Compound & Symmetry & lab value & Method & Average volume per atom [Å³ per atom] \\
\hline
Al1 Cu3 La2 Zn4 & P-4m2, tetragonal & - & r2SCAN & 18.6 \\
C18H36N8O8S2 & P-1, triclinic & - & r2SCAN+rVV10 & 8.5 \\
Nd2 O12 W3 & C2/c, monoclinic & volume 14.36 Å³/atom (293 K, diffraction) & r2SCAN & 14.6 \\
Ba2 Ga3 Pt4 Si1 & P-4m2, tetragonal & - & r2SCAN & 20.7 \\
K3FeOs2O9 & P-3m1 & - & r2SCAN+U & 11.9 \\
Y3Co7Zn2 & R-3m & - & r2SCAN & 15.2 \\
B2 Ge1 Rh5 & Immm, orthorhombic & - & r2SCAN & 12.4 \\
C16H12N8S2 & P-1 & volume 10.72 Å³/atom (153 K, diffraction) & r2SCAN+rVV10 & 10.1 \\
As1 Te1 V1 & Immm, orthorhombic & - & r2SCAN & 20.0 \\
Ca2 O6 Os1 Ru1 & P21/m, monoclinic & - & r2SCAN & 11.5 \\
Ga2 Mg1 Pt4 Zn1 & R-3m, rhombohedral & - & r2SCAN & 14.8 \\
Zr5Al2Te2 & Cmce & - & r2SCAN & 21.9 \\